{"compound": "Fe2CrTi2O8", "space_group": "Pc", "method": "r2SCAN+U", "atomic volume [Å3/atom]": 10.2}
{"compound": "Ra2PdV2O8", "space_group": "C2/m, no. 12", "method": "r2SCAN meta-GGA", "atomic volume [Å3/atom]": 18.6}
{"compound": "Sr2RhMoO6", "space_group": "I4/m, no. 87", "method": "r2SCAN+U", "atomic volume [Å3/atom]": 12.3}
{"compound": "SbNOF6", "space_group": "I2_13, no. 199", "method": "r2SCAN+rVV10", "atomic volume [Å3/atom]": 13.4}
{"compound": "LaNb3O6", "space_group": "P6322", "method": "HSE06 hybrid DFT", "atomic volume [Å3/atom]": 13.4}
{"compound": "Ca2Tm3As3TeS", "space_group": "Cm, no. 8", "method": "r2SCAN meta-GGA", "atomic volume [Å3/atom]": 25.1}
{"compound": "Re3IrSi4", "space_group": "R3, no. 146", "method": "r2SCAN meta-GGA", "atomic volume [Å3/atom]": 13.6}
{"compound": "CuScTiBSe2", "space_group": "P3m1, no. 156", "method": "r2SCAN meta-GGA", "atomic volume [Å3/atom]": 17.2}
{"compound": "Nd14Cu2P6S7", "space_group": "R-3m, no. 166", "method": "r2SCAN meta-GGA", "atomic volume [Å3/atom]": 24.3}
{"compound": "MgZr2N3", "space_group": "C2/c, no. 15", "method": "r2SCAN meta-GGA", "atomic volume [Å3/atom]": 11.6}
{"compound": "L10 FeNi", "method": "r2SCAN meta-GGA", "atomic volume [Å3/atom]": 11.2, "measured": "volume = 11.49 Å³/atom (diffraction)"}
{"compound": "CaNb2CN2", "space_group": "P-3m1, no. 164", "method": "r2SCAN meta-GGA", "atomic volume [Å3/atom]": 11.8}
{"compound": "Bi4Ge3Se6S6", "space_group": "R3c, no. 161", "method": "r2SCAN meta-GGA", "atomic volume [Å3/atom]": 25.9}
{"compound": "CaLaO2", "space_group": "I4_1/amd, no. 141", "method": "r2SCAN meta-GGA", "atomic volume [Å3/atom]": 15.7}
{"compound": "Pt2Te3", "space_group": "R-3m, no. 166", "method": "r2SCAN+D4", "atomic volume [Å3/atom]": 24.1, "measured": "volume = 23.54 Å³/atom (diffraction)"}
{"compound": "Lu6C2O2N", "space_group": "C2/m, no. 12", "method": "r2SCAN meta-GGA", "atomic volume [Å3/atom]": 15.1}
{"compound": "La3SnO", "space_group": "Pm-3m, no. 221", "method": "r2SCAN+rVV10", "atomic volume [Å3/atom]": 25.5}
{"compound": "ZrPo2Te3", "space_group": "Cmcm, no. 63", "method": "optB88-vdW", "atomic volume [Å3/atom]": 36.1}
{"compound": "yttrium(III) telluride", "space_group": "P2/m, no. 10", "method": "rev-vdW-DF2", "atomic volume [Å3/atom]": 34.1}
{"compound": "CaAl3(NO2)F12", "space_group": "R-3m", "method": "r2SCAN+rVV10", "atomic volume [Å3/atom]": 14.1}
{"compound": "LiSrGa2AlN4", "space_group": "P4_2/m, no. 84", "method": "r2SCAN+rVV10", "atomic volume [Å3/atom]": 11.9}
{"compound": "orthorhombic lanthanum indate", "method": "r2SCAN meta-GGA", "atomic volume [Å3/atom]": 14.1, "measured": "volume = 13.97 Å³/atom (295 K, diffraction)"}
{"compound": "Li3CaB6C6", "space_group": "P-31m", "method": "r2SCAN meta-GGA", "atomic volume [Å3/atom]": 9.5}
{"compound": "Mg2ZrAlB8", "space_group": "P2/m, no. 10", "method": "r2SCAN meta-GGA", "atomic volume [Å3/atom]": 9.7}